First-principles data

monoclinic SrCaLaNbO6 in Pc by DFT-r2SCAN → volume per atom 14.1 Å3/atom
cubic HfCu3 in Pm-3m by DFT-r2SCAN → volume per atom 14.4 Å3/atom
tetragonal LiBaSb in P4/nmm by DFT-r2SCAN → volume per atom 31.2 Å3/atom; vs expt.: LiBaSb (P63/mmc): volume = 31.22 Å³/atom (293 K, diffraction)
tetragonal MgAs4 in P4_12_12 by r2SCAN+rVV10 → volume per atom 23.1 Å3/atom; vs expt.: volume = 22.91 Å³/atom (diffraction)
cubic MgZn26O27 in F-43m by DFT-HSE06 → volume per atom 11.9 Å3/atom
tetragonal Zn2GaPN4 in I-4 by HSEsol → volume per atom 10.4 Å3/atom
monoclinic La2Mo2C3 in C2/m by DFT-r2SCAN → volume per atom 16.5 Å3/atom
tetragonal LaRhGa3 in I4mm by DFT-r2SCAN → volume per atom 19.8 Å3/atom
monoclinic Rb2InGe4As7 in Cm by DFT-r2SCAN → volume per atom 28.8 Å3/atom
orthorhombic TbSeI in Pmmn by rev-vdW-DF2 → volume per atom 35.1 Å3/atom
orthorhombic PdTe4 in Pmna by DFT-r2SCAN → volume per atom 29.1 Å3/atom
Ni23B6 in Fm-3m by DFT-r2SCAN → volume per atom 9.5 Å3/atom; vs expt.: volume = 10.74 Å³/atom (diffraction)
tetragonal Dy4Hg in I4/mmm by DFT-r2SCAN → volume per atom 29.0 Å3/atom
monoclinic CuMg2Nb2O8 in C2/c by DFT-r2SCAN → volume per atom 11.0 Å3/atom
monoclinic RbNdW2O8 in C2/c by DFT-r2SCAN → volume per atom 14.1 Å3/atom
tetragonal La4Al3O10 in I4/mmm by DFT-r2SCAN → volume per atom 11.7 Å3/atom
monoclinic LiCdInSe3 in Cm by r2SCAN+rVV10 → volume per atom 26.6 Å3/atom
monoclinic LaAgTe2 in P2_1/c, no spin by r2SCAN+rVV10 → volume per atom 29.7 Å3/atom
GaGe2Sb in I-42d by r2SCAN+rVV10 → volume per atom 25.7 Å3/atom
SnGe23O48 in C2 by r2SCANh → volume per atom 13.7 Å3/atom
monoclinic Ag2HgSiSeS3 in Cm by DFT-r2SCAN → volume per atom 23.1 Å3/atom
Cu24P7NSe16S16 in Cm by HSEsol → volume per atom 18.1 Å3/atom
hexagonal MgAuGa in P-62m by DFT-r2SCAN → volume per atom 17.7 Å3/atom; vs expt.: volume = 17.62 Å³/atom (296 K, diffraction)
Ag2HgSnSe2S2 in C2 by DFT-HSE06 → volume per atom 26.5 Å3/atom